First-principles data

r²SCAN predicts that Ag2ZnSiSe4 (I-4, #82) has an average static dielectric constant of 9.8, an average polar phonon energy of 25 meV and a mean energy of the phonon modes ⟨Eph⟩ of 19 meV.
r²SCAN gives Zn8Se7S (F-43m, #216) an average static dielectric constant of 9.4, an average polar phonon energy of 32 meV and a mean energy of the phonon modes ⟨Eph⟩ of 20 meV.
r²SCAN predicts that ilmenite-type ZnGeO3 has an average static dielectric constant of 13.5, an average polar phonon energy of 72 meV and a mean energy of the phonon modes ⟨Eph⟩ of 49 meV.
r²SCAN predicts that YAlO3 (Pnma, #62) has an average static dielectric constant of 16.5, an average polar phonon energy of 80 meV and a mean energy of the phonon modes ⟨Eph⟩ of 51 meV. In the lab, YAlO3 (Pnma) shows a static permittivity of 16 (300 K, at 10 GHz).
r²SCAN predicts that In4AsP3 (Amm2, #38) has an average static dielectric constant of 13.2, an average polar phonon energy of 39 meV and a mean energy of the phonon modes ⟨Eph⟩ of 24 meV.
r²SCAN gives orthorhombic SrHfO3 (Pnma, #62) an average static dielectric constant of 27.9, an average polar phonon energy of 70 meV and a mean energy of the phonon modes ⟨Eph⟩ of 37 meV. Experiment gives it a static permittivity of 26.2 (orthorhombic perovskite, 300 K, parallel-plate capacitance).